compound & symmetry & theory & V/N [Å³/atom] & expt. \\
\hline
cobalt trifluoride & C2/c, No. 15 & r2SCAN+U & 14.1 & CoF3 (R-3c): volume 12.09 Å³/atom (diffraction) \\